Simulation summary

Task: estimate the PBE0 result for Cs3As (space group P63cm) (on the r2SCAN+rVV10 structure).
Answer: theoretical Eg 1.3 eV

Task: estimate the vdW-DF3-opt2 result for tetragonal potassium hyperoxide (space group I4/mmm).
Answer: spin magnetic moment of O 0.33 μ_B

Task: estimate the HSE result for chalcopyrite cadmium tin diarsenide.
Answer: theoretical Eg 0.2 eV
In the lab, it shows a band gap of 0.26 eV (chalcopyrite, 0 K).

Task: estimate the LDA result for 2H-molybdenum(IV) selenide (remark: of the electrons alone, at long wavelengths).
Answer: optical index n 3.76 and birefringence δ 1.13
Measurements on it find a refractive index of 4.83 (2H, at 750 nm, Kramers-Kronig reflectivity) and a size of the birefringence of 1.44 (layered, uniaxial, at 1550 nm, optically negative, spectroscopic ellipsometry).

Q: What does r²SCAN give for alpha-uranium disilicide?
A: The volume per atom is 19 Å3/atom.
Measurements on it find a volume of 18.14 Å³/atom (diffraction).

Q: What does optB88-vdW give for Li2In2SiS6 (space group Cc)?
A: The a-axis length is 12.174 Å, the b is 7.019 Å, the unit-cell edge length c is 12.175 Å and the angle between the a and c axes is 110.35 deg.
In the lab, Li2In2SiS6 (Cc) shows a = 12.074, b = 7.022, c = 12.08 Å (single crystal, 296 K, single-crystal diffraction, on the paper's own axes).

Q: What does BLYP give for Cr3B4 (space group Immm)?
A: The spin magnetic moment of Cr is 0.00 μ_B.

Task: estimate the PET-OMAD, Reuss's bound at 300 K, on a structure that the potential relaxed and DFT didn't result for chalcopyrite copper aluminium disulphide.
Answer: bulk modulus K 88 GPa
Experimentally, it has a bulk modulus of 94 GPa (chalcopyrite).

Task: estimate the r²SCAN result for CdCl2-type NiI2 (space group R-3m).
Answer: cohesive energy 2.72 eV/atom
Experimentally, it has a cohesive energy of 2.48 eV per atom (heats of formation).

Task: estimate the GGA-PBE result for alpha-potassium acid fluoride (remark: without LO-TO splitting).
Answer: maximum zone-center phonon frequency (no LO-TO splitting) 1419 1/cm
Experimentally, it has a highest zone-centre phonon of 1450 cm⁻¹ (infrared absorption between 90 and 293 K).

Q: What does LDA give for alpha-diplatinum silicide?
A: The volume per atom is 15 Å3/atom.
As measured, it has a volume of 15.49 Å³/atom (diffraction).

Q: What does OFR2 give for Bi4GeTe7 (space group P-3m1)?
A: The formation enthalpy is -0.2 eV/atom.
In experiments on it, the formation enthalpy is -231.7 kJ/mol (powder, 298 K, EMF of concentration cells).